First-principles data

Calculations on orthorhombic MgCd₂SnO₄ (space group Amm2) (+2% uniaxial strain along [010]) with LAK yield a hole mass (harmonic mean over directions) of 0.724 m_e. Calculations on orthorhombic NbAg (space group Cmmm) with r2SCAN+rVV10 yield a volume of 17.3 Å³/atom. Calculations on orthorhombic B₄N₃As (space group Amm2) (on the lattice of B4N3P) with r2SCAN+rVV10 (remark: doubtful: the gap is so narrow that the bands may be crossed or inverted) yield a calculated band gap of 0.08 eV. Calculations on rhombohedral SrMgSe₂ (space group R3̄m) (+0.75% biaxial strain in the (0001) plane) with PBEsol yield a lattice constant a of 4.156 Å, a lattice constant c of 20.05 Å, a density of 4.482 g/cm³, a mean distance to the nearest neighbour of 2.867 Å, a shortest distance from Sr to its first shell of neighbours of 3.054 Å and a longest distance from Sr to its first shell of neighbours of 3.054 Å. Calculations on orthorhombic KTaO₃ (space group Pnma) with MACE-MPA-0 (machine-learned potential) (remark: doubtful) yield a volume of 15.7 Å³/atom. As measured, KTaO3 (Pm-3m) has a volume of 12.69 Å³/atom (298 K, diffraction). Calculations on hexagonal ScGaO₃ (space group P6₃cm) with PBEsol yield a bulk modulus of 191 GPa. With EAM (force field), we obtain for trigonal NiCo₉Al₂ (space group P3̄m1) (at 2.5 GPa) a volume of 11.6 Å³/atom. Calculations on trigonal BeZnSe₂ (space group P3m1) (+1.5% shear strain between [1-100] and [0001]) with PET-OMat-S (machine-learned potential) yield a lowest optical phonon at the zone centre (negative if imaginary) of 73.72 cm⁻¹. With r2SCAN, we obtain for orthorhombic KLaRu₂O₆ (space group Amm2) (remark: without LO-TO splitting) a highest zone-center phonon of 830 cm-1. With PBEsol, we obtain for monoclinic InKH₂O₂ (space group C2) (remark: without LO-TO splitting) a highest zone-center phonon of 3348 cm-1. With PET-OMat-S (machine-learned potential), we obtain for hexagonal In₂BN₃ (space group P6₃mc) a volume of 12.7 Å³/atom. With HSE06, we obtain for monoclinic ZrTi₃O₈ (space group Cm) (at 5 GPa) a calculated band gap of 4.47 eV. With r2SCAN, we obtain for IrWO5 (space group Amm2) (+1.6% biaxial strain in the (001) plane, other dimensions held) a density of states within about 0.2 eV of the Fermi level of 0.262 states/eV per atom, an energy relative to the unstrained cell of 12.38 meV/atom and a mean in-plane stress, positive in tension of 9.410 GPa. With PBE, we obtain for tetragonal YTaO₄ (space group P4̄m2) (remark: doubtful) an electron effective mass of 0.68 m_e. Calculations on cubic BaSrHf₂O₆ (space group Fm3̄m) with PBE yield a lowest optical phonon at the zone centre (negative if imaginary) of -122.9 cm⁻¹. With GW (G0W0 from PBEsol), we obtain for W2Se3Te (space group Pmn21) a calculated smallest direct gap of 1.117 eV. Calculations on InSb-I with r2SCAN yield a formation energy of -0.25 eV/atom. Experimentally, InSb (F-43m) has a formation enthalpy of -30.5 kJ/mol, or -0.158 eV/atom (298.15 K). With PBEsol, we obtain for rhombohedral AgNbS₃ (space group R3c) a calculated band gap of 0.23 eV. Calculations on monoclinic Co₂Ag₂Al₃ (space group Cm) with PBE yield a shortest distance from Ag to its first shell of neighbours of 2.606 Å and a longest distance from Ag to its first shell of neighbours of 3.337 Å. With PET-OMat-S (machine-learned potential), we obtain for SbNO (space group P21/c) a volume of 12.2 Å³/atom. With HSE03, we obtain for tetragonal HfO₂ (space group I4/m) a calculated smallest direct gap of 5.880 eV. Measurements on HfO2 (monoclinic, P21/c) find a smallest direct gap of 5.61 eV (powder, 300 K, diffuse reflectance). Calculations on GeSb2STe3 (space group R3m) with LDA yield a volume of 27.5 Å³/atom. With r2SCAN, we obtain for rocksalt InP (space group Fm3̄m) a density of states within about 0.2 eV of the Fermi level of 0.498 states/eV per atom and a mean Fermi velocity of 6.980 10⁵ m/s. Calculations on monoclinic Ru₂Ni₂Cu (space group C2/m) with PBEsol yield a shortest distance from Ni to its first shell of neighbours of 2.465 Å and a longest distance from Ni to its first shell of neighbours of 2.642 Å. Calculations on HfZr4N5 (space group Immm) with LDA (VWN) yield a density of states within about 0.2 eV of the Fermi level of 0.317 states/eV per atom. With PBEsol, we obtain for cubic perovskite GeTiO₃ a formation energy of -2.10 eV/atom. With PBE, we obtain for trigonal PbSi₇C₈ (space group P3m1) (-3% uniaxial strain along [0001], other dimensions held) a mean distance to the nearest neighbour of 1.873 Å, a shortest distance from Si to its first shell of neighbours of 1.804 Å and a longest distance from Si to its first shell of neighbours of 1.923 Å. With PBEsol, we obtain for rhombohedral HfVN₂ (space group R3̄m) a formation energy of -1.55 eV/atom. Calculations on orthorhombic Pb₂CGe (space group Pmn2₁) with PW91 yield a density of states within about 0.2 eV of the Fermi level of 0.124 states/eV per atom. Calculations on rhombohedral ScGa₂AlO₆ (space group R3) with SevenNet-l3i5 (machine-learned potential) yield a lowest optical phonon at the zone centre (negative if imaginary) of 170.4 cm⁻¹. With HSE06, we obtain for cubic LaAlO₃ (space group Pm3̄m) (-4.5% uniaxial strain along [111], other dimensions held) a calculated smallest direct gap of 4.812 eV. In the lab, unstrained LaAlO3 (perovskite, R-3c) shows a band gap of 5.6 eV. With PBEsol, we obtain for AlCo2Ni (space group P21/m) (on the lattice of IrCo2Ni) a magnetic moment of 0.69 μB/atom.